First-principles data

compound	symmetry	case	method	remark	result	experiment
CdSeSn	R3m	-	SevenNet-0 (machine-learned potential)	doubtful: it relaxed to a cell whose proportions differ from the given one's by over 8%	formation energy -0.14 eV per atom	-
Au₇Ru	Fm3̄m	-	PET-OMat-S (machine-learned potential)	-	shear modulus (Hill average) 20.72 GPa; Young's modulus (Hill average) 59.41 GPa; elastic constant C11 163.2 GPa; elastic constant C12 141.5 GPa; elastic constant C44 31.95 GPa; Poisson's ratio (Hill average) 0.433	-
CdMg₂Te₄Zn	Cm	-	DFT-PBEsol	-	calculated smallest direct gap 1.297 eV	-
GeHf₂	I4/mcm	+1.5% uniaxial strain along [110]	hybrid DFT (HSE06)	-	calculated band gap 0.00 eV	unstrained GeHf2 (I4/mcm): band gap = 0 eV (metallic, no gap)
palmierite-type strontium orthovanadate	-	+1.5% uniaxial strain along [1-100]	DFT-PBEsol	doubtful	hole mass (harmonic mean over directions) 2.046 m_e	-
W5Te8	C2/m	-	DFT (LDA)	-	density of states within about 0.4 eV of the Fermi level 0.598 states/eV per atom	-
CoCuIrW	F4̄3m	-	MACE-MPA-0 (machine-learned potential)	-	elastic constant C11 210.9 GPa; elastic constant C12 270.6 GPa; elastic constant C44 138.2 GPa	-
C40 titanium disilicide	P6₂22	+0.5% uniaxial strain along [1-100]	HSEsol	-	density of states within about 0.2 eV of the Fermi level 0.304 states/eV per atom; energy relative to the unstrained cell 0.379 meV/atom; uniaxial stress, positive in tension 1.742 GPa	-